We ran r²SCAN+rVV10 on intermetallic MgPt (Fm-3m, cubic) and found that its energy of formation is -0.23 eV/atom. When MgPt (P213) is measured, the formation enthalpy is -157 kJ/mol (give or take 0.022, at 298 K, by solution calorimetry).